Be₄CCaN₂ in P4/mmm, tetragonal by r²SCAN → G-modulus 99 GPa, Young's modulus 249 GPa
O₆Sr₄V in I4/mmm, tetragonal by HSE → density 5.11 g/cm^3, energy above the convex hull of competing phases 15 meV/atom
Bi₂C in P2/m, monoclinic by r2SCAN+rVV10 → cell volume per atom 26 Å^3/atom
Ca2Cu2O5 in C2/c by r²SCAN → formation energy per atom -1.8 eV atom⁻¹
Co₇Cr₃Ga₆ in P4/mmm, tetragonal by PBEsol+DMFT at 600 K with a fixed double counting, paramagnetic → DMFT gap in the paramagnetic phase 0.0 eV, DMFT quasiparticle mass enhancement m*/m_b 1.70, DMFT-calculated electronic heat capacity coefficient per f.u. 58.1 mJ/(mol K²), DMFT instantaneous local magnetic moment 2.18 μB, long-time local moment from DMFT 0.70 μB
ScW2 in Fd-3m by r²SCAN → cell volume per atom 18 Å^3/atom
CMnMo₃ in P4/nmm, tetragonal by r²SCAN → magnetic moment 0.0 μ_B/atom
F₉K₂Mn₃ in Cmmm, orthorhombic by r2SCAN+U → formation energy per atom -3.0 eV atom⁻¹
Sc3Zr3Si2P4S24Cl in P1 by r2SCAN+rVV10 → cell volume per atom 23 Å^3/atom
Li4BaTe3 in R-3m by HSE → calculated direct band gap 3.20 eV
MnF3 in C2/c by r2SCAN+U → density 3.67 g/cm^3, energy above the convex hull of competing phases -82 meV/atom; vs observed: density = 3.701 g/cm³ (monoclinic, VF3 type, powder, 291 K, X-ray diffraction)
HN₄SiY₃ in P6₃mc, hexagonal by r²SCAN → cell volume per atom 13 Å^3/atom
FeGa₃O₆ in P6̄m2, hexagonal by PBE0 → cell volume per atom 10 Å^3/atom
Ag₃Bi₂Cs₂Rb in R3̄m, rhombohedral by r²SCAN → magnetic moment 0.0 μ_B/atom
O₄ReRu in P4̄2₁m, tetragonal by r²SCAN → density 9.12 g/cm^3, energy above the convex hull of competing phases 78 meV/atom, E_coh per atom 5.60 eV atom⁻¹, density of states at the Fermi level 0.32 per eV per atom
Mg4HgO5 in P21/m by r2SCAN+rVV10 → formation energy per atom -2.5 eV atom⁻¹
manganese arsenide in R3̄m, rhombohedral by r²SCAN → bulk modulus B_0 68 GPa; vs observed: MnAs (P63/mmc): bulk modulus = 28.8 GPa (single crystal, Reuss value from compliances measured by Dörfler and Bärner)
MoO₆Zr₂ in P1̄, triclinic by r2SCAN+U → formation energy per atom -3.2 eV atom⁻¹
WZn3As4 in Pmn21 by r2SCAN+rVV10 → formation energy per atom 0.0 eV atom⁻¹
Ag₂O₅SiZn₂ in P1, triclinic by r²SCAN → cell volume per atom 14 Å^3/atom
Al₃Fe₂ in I4/mmm, tetragonal by r²SCAN → maximum local magnetic moment 1.23 μB, magnetization 0.00 T, abs((N_↑ − N_↓)/(N_↑ + N_↓)) at E_F 0.00 %, energy by which FM order is favored over the best competing order -76.5 meV per magnetic atom
CuSi₂ in Pmma, orthorhombic by r²SCAN → cell volume per atom 17 Å^3/atom
Sc₃Se₅ in C2/m, monoclinic by r2SCAN+rVV10 → magnetic moment 0.0 μ_B/atom
AgAuSe in C2/m by r²SCAN → formation energy per atom -0.1 eV atom⁻¹
B₃Zr₇ in Cmcm, orthorhombic by r²SCAN → cell volume per atom 17 Å^3/atom
H₄SiY₃(103) slab in P4/mmm, tetragonal by r²SCAN → work function φ 3.1 eV
InNbO₃ in P2₁/c, monoclinic by r²SCAN → cell volume per atom 15 Å^3/atom
ruthenium(VIII) oxide in I4̄3m, cubic by r²SCAN → magnetic moment 0.0 μ_B/atom
CoRh₂ in Pnma, orthorhombic by r²SCAN → magnetic moment 1.1 μ_B/atom
Ni3MoO6 in P4/nmm by r2SCAN+U → formation energy per atom -1.2 eV atom⁻¹
Be₇Pd₈ in Pm3̄m, cubic by r²SCAN → density 8.76 g/cm^3, E_coh per atom 4.53 eV atom⁻¹, density of states at the Fermi level 0.166 per eV per atom
CoO₂Ru₃₄ in P3̄m1, trigonal by r²SCAN → bulk modulus B_0 334 GPa